Compound, Space group, Theory, Volume [Å³ per atom], experiment
rhombohedral Mg1 N5 Zr4, R-3m, DFT (r2SCAN), 12, -
monoclinic Ca1 Cr3 O14 P4, P2₁/c, r2SCAN+U, 12, -
Sc3Zr2N4, R-3m, DFT (r2SCAN), 13, -
orthorhombic Bi1 In1 Te1, Pbam, r2SCAN+rVV10, 35, -
rhombohedral F6 Pb1 Pd1, R-3, DFT (r2SCAN), 15, -
SrGaSn, P63/mmc, rev-vdW-DF2, 28, volume 27.91 Å³/atom (diffraction)
RuRh4, R-3m, DFT (r2SCAN), 14, -
rhombohedral B2 O6 Sr1 Ti1, R-3, DFT (r2SCAN), 11, -